DFT results

At the BEEF-vdW level, the neutral Sn self-interstitial (Snᵢ) in Sn₅Cu₆Au [P6̄m2, no. 187] (simulation box of 36 atoms) shows a density of electronic states g(E) within roughly 0.4 eV on either side of the Fermi level of 0.340 states/eV per atom. At the HISS level, N substituting for O in Y4O [Pm-3m] (1 in 8) shows a density of electronic states g(E) within roughly 0.4 eV on either side of the Fermi level of 1.106 states/eV per atom. At the DFT (LDA) level, P on the Se site (P_Se) in PbSe₂ [I4/mcm, no. 140] (substitution level 1/16) (remark: doubtful) shows a substitutional energy of 0.7 eV. At the rMS-RPBEl level, TaHfB₄(112̄0) [P6/mmm, no. 191] (t_film = 4.7 Å) (remark: doubtful: it includes the strain energy of another functional's geometry) shows a surface energy per unit area of 3.1 J/m^2. At the rev-vdW-DF2 level, ZrHf₂S₃Se₃ [R3, no. 146] shows a volume per atom of 24 Å³ per atom. According to DFT (LDA), a neutral Hf vacancy (V_Hf) (site 1 of 2) in Sn₂Hf₂S₇Se [P3m1, no. 156] (36-atom supercell, referenced to the pure elements) (remark: doubtful: it includes the strain energy of another functional's geometry) has a formation enthalpy of 7.1 eV. At the DFT (LDA) level, a neutral Mn vacancy (V_Mn) (site 2 of 2) in MnNa₂SiSe₄ [P4̄, no. 81] (simulation box of 32 atoms) shows a calculated widest band gap in the vicinity of the Fermi level of 0.888 eV and a calculated HOMO-LUMO energy gap ΔE_HL of 0.169 eV. At the DFT-PBEsol level, Mn on the Cr site (Mn_Cr) in Cu₇Cr [Fm3̄m, no. 225] (substitution level 1/4) shows a density of electronic states g(E) within roughly 0.4 eV on either side of the Fermi level of 0.393 states/eV per atom, a spin polarization near the Fermi level of -10.11 %, a total spin moment per cell of 15.89 Bohr magnetons and a largest local spin magnetic moment μ_spin of 3.599 Bohr magnetons. At the DFT-PBEsol level, ordered Cs₀.₂Rb₀.₈Br(100) [I4/mmm, no. 139] (t_film = 9.8 Å) shows an EA of 1.6 eV. According to DFT-PBEsol, TiYSi₂O₇ [C2, no. 5] has an E_f of -3.1 eV per atom. At the DFT-HSE06 level, a neutral Sb vacancy (V_Sb) in ZnYSbO [P4/nmm, no. 129] (32-atom supercell, referenced to the pure elements) (remark: doubtful: it includes the strain energy of another functional's geometry) shows a formation enthalpy of 1.5 eV. At the PET-OMat-S (machine-learned potential) level, a neutral Sr vacancy (V_Sr) in Cr₂SrAs₂ [I4/mmm, no. 139] (25-atom supercell, referenced to the pure elements) (remark: not the ground state) shows a formation enthalpy of 2.3 eV. According to DFT-r2SCAN, C on the N site (C_N) (site 6 of 8) in Al₃GaSc₄N₈ [Cm, no. 8] (substitution level 1/24) (remark: doubtful) has a calculated widest band gap in the vicinity of the Fermi level of 1.495 eV. According to rVV10, an isolated sheet of WSTe [Imm2, no. 44] (1-layer) has a valence band maximum below the vacuum level of 5.1 eV. At the HSEsol level, GaPt₂Mg [P4/mmm, no. 123] shows a density of electronic states g(E) within roughly 0.4 eV on either side of the Fermi level of 0.184 states/eV per atom. According to MS1, a slab model of the (110) surface of Pd₂ZrMg (thickness ~9 Å, Ga replacing the outermost Mg atoms) (remark: doubtful) has a density of electronic states g(E) within roughly 0.2 eV on either side of the Fermi level of 0.553 states/eV per atom. According to optB86b-vdW, the (110) surface of Mg2SeTe [I-42d] (4.4 Å film) has a calculated minimum direct band gap of 2.979 eV. At the PBEsol+DMFT level, Ta₂FeO₆ [C2/m, no. 12] shows a calculated band gap of 2.1 eV. At the HISS level, the (001) surface of Ti3B3N [Cmcm] (4.5 Å film) shows a density of electronic states g(E) within roughly 0.2 eV on either side of the Fermi level of 0.319 states/eV per atom. According to HISS, Mo2Zn9Al3 [P-3m1] has a density of electronic states g(E) within roughly 0.4 eV on either side of the Fermi level of 0.221 states/eV per atom. According to DFT-r2SCAN, V₂Ti₃N₄(001) [C2/m, no. 12] (t_film = 6.2 Å) has a density of electronic states g(E) within roughly 0.2 eV on either side of the Fermi level of 0.655 states/eV per atom. According to HSEsol, Cs2NaTbCl6 [Fm-3m] has a calculated HOMO-LUMO energy gap ΔE_HL of 6.200 eV and a largest local spin magnetic moment μ_spin of 5.962 Bohr magnetons. At the DFT (LDA) level, Cu on the Zn site (Cu_Zn) in ZnCaGe [P6₃/mmc, no. 194] (substitution level 1/8) shows a density of electronic states g(E) within roughly 0.4 eV on either side of the Fermi level of 0.251 states/eV per atom. According to r2SCAN+SOC, Sc on the Ta site (Sc_Ta) (next to 5 Ta and 3 W) in W₃Ta₄ [R3̄m, no. 166] (substitution level 1/16) has a density of electronic states g(E) within roughly 0.4 eV on either side of the Fermi level of 0.825 states/eV per atom. At the rVV10 level, a neutral vanadium vacancy (Vac_V) (site 2 of 2) in MoNbV₂Te₈ [Pmm2, no. 25] (simulation box of 24 atoms) shows a density of electronic states g(E) within roughly 0.4 eV on either side of the Fermi level of 0.680 states/eV per atom and a largest local spin magnetic moment μ_spin of 0.000 Bohr magnetons. According to MS0, a slab model of the (100) surface of CrP₂ (with a thickness of about 7 Å) has a density of electronic states g(E) within roughly 0.2 eV on either side of the Fermi level of 0.319 states/eV per atom. According to PET-MAD-S 1.6 (machine-learned potential), BiInRb₂BrCl₅ [P1, no. 1] has a Hill-averaged shear modulus G_H of 5.32 GPa, a Hill-averaged Young's modulus of 14.21 GPa, a highest phonon frequency at q = 0 for the cell used in the calculation of 239.5 cm⁻¹, a ΔH_mix relative to Rb₂InBiCl₆ (R3) and Rb₂InBiBr₆ (R3) of -1.009 meV atom⁻¹, a Poisson's ratio from the Hill-averaged bulk and shear moduli of 0.335 and a longitudinal wave speed c_L in a polycrystal of 2.472 km/s. At the TM level, SnGeSe₂S₂ [P1, no. 1] (remark: doubtful: it includes the strain energy of another functional's geometry) shows an E_f of -0.4 eV per atom. According to DFT-PBEsol, NiTaSi(101̄0) [P6̄2m, no. 189] (t_film = 10.6 Å) has a density of electronic states g(E) within roughly 0.2 eV on either side of the Fermi level of 0.804 states/eV per atom. At the OFR2 level, Cr₃W₂V(101) [P4/mmm, no. 123] (t_film = 11.2 Å) shows a workfunction of 4.0 eV. According to r2SCAN+SOC, BiMgCa(100) [I4/mmm, no. 139] (t_film = 9.0 Å) (remark: doubtful: it includes the strain energy of another functional's geometry) has a surface energy per unit area of 0.7 J/m^2. At the DFT-HSE06 level, LaNbO4 [I41/a] shows a calculated widest band gap in the vicinity of the Fermi level of 5.887 eV and a calculated HOMO-LUMO energy gap ΔE_HL of 5.887 eV. In the lab, LaNbO4 (monoclinic fergusonite, C2/c) shows a band gap of 4.35 eV (powder, UV-vis diffuse reflectance).